crystal	space group	functional	result	measured
hexagonal Na3Ta3O6(BO3)2	No. 189	r2SCAN	density 5.44 g/cm³; energy above competing phases 49 meV/atom; cohesive energy 6.46 eV/atom	-
orthorhombic ZrNiSb	No. 62	r2SCAN	formation energy -0.69 eV/atom	-
tetragonal CoGa3	No. 136	PBE	net magnetic moment 0.00 μB/atom	-
cubic ScRh2Sn	No. 225	r2SCAN	density 9.33 g/cm³; cohesive energy 5.46 eV/atom; states at Fermi level 0.49 per eV per atom	-
monoclinic CaSb2O4	No. 12	r2SCAN+rVV10	density 5.04 g/cm³; energy above competing phases 16 meV/atom; cohesive energy 4.81 eV/atom	-
rhombohedral V2O5	No. 166	r2SCAN	formation energy -2.43 eV/atom	V2O5 (Pmmn): formation enthalpy = -1550 kJ/mol (298 K, Kubaschewski thermochemical tables)
orthorhombic OsAsTe	No. 43	r2SCAN	volume 20.1 Å³/atom	-
Li11Bi2I5	R3m	HSE06	calculated least direct gap 1.57 eV	-
tetragonal CsYTe4	No. 125	HSE06	calculated least direct gap 1.49 eV	-
tetragonal Ag2Sr3O4Br2	No. 139	rev-vdW-DF2	formation energy -1.83 eV/atom	-
orthorhombic Li2TiGeO5	No. 39	HSE06	calculated band gap 5.53 eV	-
trigonal TlPt2Se3	No. 164	vdW-DF-cx	formation energy -0.40 eV/atom	-
triclinic (SOCl2)2(Cl2)	No. 2	r2SCAN+rVV10	density 2.04 g/cm³; energy above competing phases 15 meV/atom; cohesive energy 2.56 eV/atom	-
Ba2Mn2Bi2O	P63/mmc	r2SCAN+rVV10	largest atomic moment 3.67 μB; magnetisation 0.00 T; lead of parallel spins over the best other order -94 meV per magnetic atom	-
tetragonal NaLaSe4	No. 125	r2SCAN+rVV10	volume 25.6 Å³/atom	-
monoclinic RbK2LuBr6	No. 4	r2SCAN+rVV10	volume 34.9 Å³/atom	-